Computed values

We ran r²SCAN+D4 on L12 trinickel aluminide and found that its spin moment of Ni is 0.36 μB. In experiments on it, the ordered moment is 0.075 μB (cubic Cu3Au type (L1_2), for Ni, magnetisation).
We ran revTPSS on CdCl2-type NiI2 (space group R-3m) (remark: it relaxed far from the starting structure) and found that its spin moment of Ni is 1.33 μB. Experiment gives it an ordered moment of 1.6 μB (for Ni, at 4.2 K).
We ran revTPSS on LaNi12B6 (space group Cmc21) and found that its spin moment of Ni is 0.00 μB.
When perovskite potassium nickel trifluoride is calculated with rVV10, the spin moment of Ni is 1.56 μB. Experiment gives KNiF3 (Pm-3m) an ordered moment of 2.2 μB (cubic, for Ni, 4.2 K).
When NiSO4·H2O (space group C2/c) is calculated with r2SCAN, the spin moment of Ni is 1.70 μB.
We ran B3LYP on nickel orthotellurate (space group R3, rhombohedral) and found that its spin moment of Ni is 1.69 μB. As measured, it has an ordered moment of 1.93 μB (for Ni, taken as equal on the three Ni sites, at 1.5 K, by neutron diffraction, on a powder).
When pyrite-type nickel diselenide (space group Pa-3, cubic) is calculated with rev-vdW-DF2, the spin moment of Ni is 0.00 μB.
When olivine-type lithium nickel phosphate is calculated with vdW-DF3-opt2, the spin moment of Ni is 1.53 μB. Experimentally, it has an ordered moment of 2.2 μB (olivine, for Ni).
When Ni2TiIn (space group Fm-3m) is calculated with r²SCAN0, the spin moment of Ni is 0.28 μB and the spin moment of Ti is 0.39 μB.